DFT results

At the DFT-PBEsol level, Nb2O2F3 (C2/c) (+2% biaxial strain in the (001) plane) shows a lattice constant a of 13.19 Å, a lattice constant b of 5.263 Å, a lattice constant c of 5.619 Å, a density of 5.001 g/cm³, a mean distance to the nearest neighbour of 2.019 Å and a shortest distance from F to its first shell of neighbours of 2.076 Å. Experiment gives Nb2O2F3 (C2/c) b = 5.161 Å (X-ray diffraction, on the paper's own axes).
According to DFT-PBE, Pt2Ru3 (I4/mmm) (-0.8% biaxial strain in the (001) plane) has a strain normal to the (001) plane of 0.754 %.
According to DFT (r2SCAN), RuPt (P4/mmm) (+0.8% biaxial strain in the (001) plane) has a computed band gap of 0.00 eV.
According to PBE+D4, Ga2AlNAs2 (Imm2) (remark: without LO-TO splitting) has a highest zone-center phonon of 484 cm-1.